Calculated properties

* cubic CsTlCl3 [Fm-3m], -1.5% uniaxial strain along [111]: DFT (LDA) electron effective mass m* 0.20 mₑ
* Ba₂InSbSe₅ [Cmc2₁]: HSE06@PBE theoretical minimum direct energy gap 1.992 eV
* Al3GaS6 [R3]: PBE0@PBE theoretical E_gap 3.50 eV
* vanadium arsenide (VAs) [P6₃/mmc]: PET-OMat-S (machine-learned potential) V/N 15.3 Å³/atom
* AlB₃As₄ [Imm2]: GFN1-xTB (tight binding) (remark: doubtful: it relaxed to a cell whose proportions differ from the given one's by over 8%) density of electronic states g(E) within roughly 0.2 eV on either side of the Fermi level 0.191 states/eV per atom
* NbMo [Cmm2], -1.5% biaxial strain in the (001) plane: DFT (PBEsol) density of electronic states g(E) within roughly 0.2 eV on either side of the Fermi level 0.618 states/eV per atom, E_strain 8.398 meV/atom, mean in-plane normal stress in the tension-positive convention -5.475 GPa
* L10 NiFe: EAM (force field) V/N 10.3 Å³/atom; vs experiment: volume 11.49 Å³/atom (diffraction)
* Ti₂NbMoAl₁₂ [Pmmm], -0.5% biaxial strain in the (100) plane: DFT (PBEsol) maximum first-shell bond length around titanium 2.844 Å, strain component in the direction normal to (100) 0.322 %
* TiTaNbCo9 [P4mm], +3% biaxial strain in the (110) plane, other dimensions held: DFT (PBEsol) density of electronic states g(E) within roughly 0.4 eV on either side of the Fermi level 1.265 states/eV per atom, E_strain 35.59 meV/atom, mean in-plane normal stress in the tension-positive convention 15.93 GPa
* MoS2, sheet: RPBE frequency of the lowest Γ-point optical mode (negative values denote imaginary frequencies) 271.9 1/cm
* BaPbTi₂O₆ [I4mm], +0.8% biaxial strain in the (001) plane: DFT (PBEsol) hole eff. mass (directional harmonic avg.) 0.907 mₑ, E_strain 1.088 meV/atom, mean in-plane normal stress in the tension-positive convention 1.855 GPa
* nickel oxide (NiO) [R3̄m], -1.2% biaxial strain in the (11-20) plane: DFT (PBEsol) maximum site-projected spin moment 1.256 μB, E_strain 2.630 meV/atom, mean in-plane normal stress in the tension-positive convention -3.758 GPa; vs experiment: unstrained NiO (NaCl type, rhombohedrally distorted, R-3m): ordered moment 1.8 μB (for Ni)